DFT results

CsScMnBr6 in P312
functional: MS1
remark: doubtful: it includes the strain energy of another functional's geometry
formation energy: -1.68 eV/atom

Lu-Au compound LuAu₂ in P6/mmm, +1.2% [0001] uniaxial strain
functional: r2SCAN meta-GGA
lowest optical phonon at the zone centre (negative if imaginary): 48.65 cm⁻¹

FeGa3 in P42/mnm
functional: DFT (PBEsol)
volume: 15.6 Å³/atom
observed: volume = 16.12 Å³/atom (diffraction)

C10H4N4S4 in P21/c
functional: rVV10
mean electron effective mass: 3.44 m_e

Nb5Mn in Cmmm
functional: PET-OMat-S (machine-learned potential)
lowest optical phonon at the zone centre (negative if imaginary): 115.3 cm⁻¹

V-Nb-Fe compound V₃NbFe₂ in P4/mmm
functional: DFT-LDA
density of states within about 0.2 eV of the Fermi level: 1.374 states/eV per atom
spin polarisation near the Fermi level: 26.28 %
largest spin moment on one atom: 0.584 μB

rubidium gold fluoride RbAuF₆ in R3̄m
functional: ωB97X
calculated band gap: 9.84 eV

Rb-Au-Bi compound Rb₂AuBi in Cmcm
functional: DFT (PBEsol)
volume: 38.2 Å³/atom